Computed values

At the r²SCAN level, a 2D sheet of ZrMo2Se4Te2 shows a density of states within about 0.4 eV of the Fermi level of 0.402 states/eV per atom. According to r2SCAN-L, ordered Ir3Sn0.5Ge0.5 (I-42m) (remark: doubtful: it includes the strain energy of another functional's geometry) has an energy of mixing from Ir3Ge and Ir3Sn in the I4/mcm structure of 26.61 meV/atom. According to HSE, the (11-20) facet of PtFeO2 (R-3m) (5.6 Å thick film) (remark: doubtful) has an electron affinity of 4.53 eV. According to r²SCAN, HoCd2 (P6/mmm) (remark: doubtful: it includes the strain energy of another functional's geometry) has an energy of formation of -0.44 eV per atom. At the GGA-PBEsol level, a neutral missing selenium atom (site 1 of 4) in a sheet of ordered In0.875Ga0.125Se (32-site supercell) (remark: doubtful) shows an ionization potential of 5.45 eV. At the HSE12 level, Au4Ag5In (C2/m) (remark: doubtful) shows a density of states within about 0.2 eV of the Fermi level of 0.197 states/eV per atom. According to HSE, a neutral missing oxygen atom (next to 2 Ga and 1 W) in Ga2MnWO8 (Cmmm) (24-site supercell) (remark: doubtful: the run may have ended in a false, metastable or unconverged electronic or spin state) has a calculated widest gap near the Fermi level of 2.291 eV, a calculated gap between filled and empty levels of 2.291 eV, a net spin moment of the cell of 4 μB and a largest spin moment on one atom of 1.941 μB. At the HSE level, a cadmium-on-niobium substitution in monoclinic GdNbO4 (on 1 of 4 sublattice sites) shows a calculated widest gap near the Fermi level of 2.841 eV, a calculated gap between filled and empty levels of 0.000 eV, a net spin moment of the cell of 25 μB and a largest spin moment on one atom of 6.851 μB. In experiments on GdNbO4 (C2/c), the optical gap is 4.93 eV (from a fit that allows for excitons, at an unstated temperature, by diffuse reflectance, on a powder). At the GGA-PBEsol level, a neutral missing fluorine atom in Na3MoO3F3 (R3) (30-atom supercell, referenced to the pure elements) shows a defect formation energy of 5.27 eV. At the GGA-PBEsol level, a neutral missing rhodium atom in Mg2RhAu (P4/mmm) (32-site supercell) shows a density of states within about 0.4 eV of the Fermi level of 0.310 states/eV per atom. At the r²SCAN level, the (100) surface of TlSe-type InGaTe2 (I4/mcm) (4.1 Å film) shows a calculated smallest direct gap of 0.738 eV. At the HSE level, the (001) surface of Sc2As (P4/nmm) (14.8 Å film) (remark: doubtful: it includes the strain energy of another functional's geometry) shows a surface energy of 1.16 J/m².